hexagonal WMoS2Se2 (P-6m2), -4.5% (0001) biaxial strain, out-of-plane dimension fixed by HSE06@PBE => calculated minimum direct energy gap 1.796 eV [measured: WMoS2Se2 (alloy, P63/mmc): optical gap = 1.74 eV (nanostructure, UV-Vis absorbance)]